cubic Na2O (space group Pn-3m) by DFT-PBEsol -> atomic volume 21 Å³ per atom [measured: Na2O (Fm-3m): volume = 14.25 Å³/atom (diffraction)]
tetragonal ordered ZnS0.5Se0.5 (space group P-4m2) by Stillinger-Weber (force field) -> atomic volume 21 Å³ per atom
tetragonal NiCoSi2Ge2 (space group P4mm), superlattice with 1/1 periodicity by PET-OMat-S (machine-learned potential) -> atomic volume 14 Å³ per atom
Ta2W2Se7S (space group Pm), 2 + 2 superlattice by PBE+D3(BJ) -> atomic volume 20 Å³ per atom
orthorhombic PbBaAsI (space group Pmm2) by DFT-PBE -> atomic volume 51 Å³ per atom
trigonal LaGdO3 (space group P3m1) by SevenNet-l3i5 (machine-learned potential) -> atomic volume 16 Å³ per atom
CsSnClIBr (space group P4/mmm), 2 + 2 superlattice by PET-OMat-S (machine-learned potential) -> atomic volume 42 Å³ per atom
tetragonal Si3CSn2 (space group I-4m2) by DFT-PBEsol -> atomic volume 20 Å³ per atom
orthorhombic ordered Cd0.5Zn0.5S0.75Te0.25 (space group Pmm2) by PET-MAD-S 1.6+D3(BJ) (machine-learned potential) -> atomic volume 24 Å³ per atom
rhombohedral ordered Cd0.5Hg0.5S0.5Se0.5 (space group R3m) by PET-MAD-S 1.6 (machine-learned potential) -> atomic volume 28 Å³ per atom
CoNiSi4 (space group P4/nmm), 2 + 2 superlattice by DFT-r2SCAN -> atomic volume 13 Å³ per atom
trigonal ordered HgSe0.5Te0.25S0.25 (space group P3m1), superlattice with 2/2 periodicity by DFT-PBE -> atomic volume 31 Å³ per atom
hexagonal NbTa2C3 (space group P-62m) by PET-OMat-S (machine-learned potential) -> atomic volume 12 Å³ per atom
TaNbP2 (space group Imm2) by PET-OMat-S (machine-learned potential) -> atomic volume 16 Å³ per atom
monoclinic SnNiCuAg (space group Pm), superlattice with 4/4 periodicity by MACE-MPA-0 (machine-learned potential) -> atomic volume 16 Å³ per atom
tetragonal Pt3Co3Mo2 (space group P-4m2) by EAM (force field) -> atomic volume 14 Å³ per atom